First-principles data

compound, space group, system, observed, method, remark, result
Lu₃C₂, "P3̄m1, #164", -, -, PBEsol, -, density of states within about 0.2 eV of the Fermi level 0.555 states/eV per atom; shear modulus (Hill average) 36.02 GPa; Young's modulus (Hill average) 90.63 GPa; elastic constant C11 189.1 GPa; elastic constant C12 48.01 GPa; elastic constant C13 16.36 GPa
AuGa₂, "C2/c, #15", in the AuSn₂ lattice, -, r2SCAN, -, density of states within about 0.2 eV of the Fermi level 0.405 states/eV per atom
Hf₂Si₃C₄Ge, "R3m, #160", at a pressure of 6 GPa, -, MS-B86bl, -, density of states within about 0.2 eV of the Fermi level 0.295 states/eV per atom
La₂Ni₄ZnGe₃, "P4̄m2, #115", in the La₂Rh₄ZnGe₃ lattice, -, AM05, -, density of states within about 0.2 eV of the Fermi level 0.758 states/eV per atom
Hf4AgN2S, P-6m2, -, -, BLYP, -, density of states within about 0.2 eV of the Fermi level 0.505 states/eV per atom
TaNb2W2V, Cmmm, -, -, r2SCAN, -, "density of states within about 0.2 eV of the Fermi level 1.024 states/eV per atom; Drude plasma energy (mean over directions) 7.224 eV; resistivity times mean free path, ρλ (mean over directions) 5.957 10⁻¹⁶ Ω m²"
MoZnB4, Immm, -, -, r2SCAN, -, "density of states within about 0.2 eV of the Fermi level 0.303 states/eV per atom; Drude plasma energy (mean over directions) 4.117 eV; resistivity times mean free path, ρλ (mean over directions) 13.43 10⁻¹⁶ Ω m²"
ScTiPd₄Al₂, "P4/mmm, #123", -, -, BLYP, -, density of states within about 0.2 eV of the Fermi level 0.648 states/eV per atom
CuMnAs, "P4/nmm, #129", -1% (001) biaxial strain, "CuMnAs (tetragonal Cu2Sb type, P4/nmm): ordered moment 3.6 μB (film, for Mn, 300 K, neutron diffraction)", MS-B86bl, not the ground state, density of states within about 0.2 eV of the Fermi level 0.521 states/eV per atom; spin polarisation near the Fermi level -17.70 %; largest spin moment on one atom 3.391 μB
WC-type NbN, P-6m2, +3.6% shear strain between [11-20] and [0001], -, optB88-vdW, -, density of states within about 0.2 eV of the Fermi level 0.133 states/eV per atom; energy relative to the unstrained cell 9.323 meV/atom; shear stress 7.438 GPa
ZrAuAl, P63/mmc, -3% uniaxial strain along [11-20], -, HSEsol, -, "density of states within about 0.2 eV of the Fermi level 0.306 states/eV per atom; energy relative to the unstrained cell 11.62 meV/atom; uniaxial stress, positive in tension -7.100 GPa"
HfIr₃, "Pm3̄m, #221", at a pressure of 2 GPa, -, HSE06, -, density of states within about 0.2 eV of the Fermi level 0.478 states/eV per atom; mean Fermi velocity 6.207 10⁵ m/s
MgPd₂Sb, "Fm3̄m, #225", -, -, r²SCAN-L, -, density of states within about 0.2 eV of the Fermi level 0.323 states/eV per atom; mean Fermi velocity 7.938 10⁵ m/s
RbNaZnF6, P312, -, -, PBEsol, doubtful: two programs disagree under PBEsol, density of states within about 0.2 eV of the Fermi level 1.575 states/eV per atom
CoAu₅, "Cmmm, #65", -, -, r²SCAN+rVV10, not the ground state, density of states within about 0.2 eV of the Fermi level 0.316 states/eV per atom; spin polarisation near the Fermi level -17.34 %; largest spin moment on one atom 2.046 μB
Mg₃Zn₂In, "P4/mmm, #123", -, -, r²SCAN+SOC, -, density of states within about 0.2 eV of the Fermi level 0.328 states/eV per atom